{"formula": "double perovskite MgLa2GeO6", "case": "under 15 GPa pressure", "xc": "PBE0", "volume [Å^3/atom]": 11}
{"formula": "Fr2K2OI2", "sg": "I4/mmm", "xc": "HSE06", "volume [Å^3/atom]": 43}
{"formula": "PbSnSSe", "sg": "R3m", "case": "at 1 GPa", "xc": "PBEsol", "volume [Å^3/atom]": 26}
{"formula": "NiCu3Ga2", "sg": "P-3m1", "xc": "PBEsol", "volume [Å^3/atom]": 12}
{"formula": "LiAgSe", "sg": "P6_3/mmc", "xc": "BEEF-vdW", "volume [Å^3/atom]": 20}
{"formula": "Pb3Sn2S3Se2", "sg": "R3m", "case": "at 2 GPa", "xc": "PBEsol", "volume [Å^3/atom]": 25}
{"formula": "gallium monosulfide (GaS)", "sg": "R-3m", "xc": "HSE06+D3(BJ)", "volume [Å^3/atom]": 21, "experiment": "GaS (P63/mmc): volume 21.57 Å³/atom (diffraction)"}
{"formula": "PtAsO2F6", "sg": "Cmmm", "xc": "r2SCAN+rVV10", "volume [Å^3/atom]": 13}
{"formula": "AuGeAs2", "sg": "C2/m", "case": "under 5 GPa pressure", "xc": "HSE06", "volume [Å^3/atom]": 19}
{"formula": "AlB2-type titanium diboride", "sg": "P6/mmm", "xc": "LDA", "volume [Å^3/atom]": 8, "experiment": "volume 8.59 Å³/atom (diffraction)"}
{"formula": "Ta2NbRu", "sg": "P4/mmm", "case": "(100) biaxial strain, ε = -0.75%", "xc": "LDA", "volume [Å^3/atom]": 16}
{"formula": "dimagnesium silicate (Mg2SiO4)", "sg": "P-3m1", "case": "(0001) biaxial strain, ε = +1%", "xc": "PBEsol", "volume [Å^3/atom]": 11, "experiment": "unstrained Mg2SiO4 (Pnma): volume 10.34 Å³/atom (296 K, diffraction)"}
{"formula": "RbK2H2F", "sg": "I4/mmm", "case": "(001) biaxial strain, ε = +1.5%", "xc": "optB88-vdW", "volume [Å^3/atom]": 23}
{"formula": "Zr3Sb2", "sg": "R-3m", "xc": "HSE06", "volume [Å^3/atom]": 25}
{"formula": "Mg3ZnO4", "sg": "P3m1", "case": "uniaxial strain ε = +2% along [0001]", "xc": "PET-MAD-S 1.6 (machine-learned potential)", "volume [Å^3/atom]": 12}
{"formula": "Ti6GaAs2", "sg": "P-62m", "xc": "r2SCAN+SOC", "volume [Å^3/atom]": 16}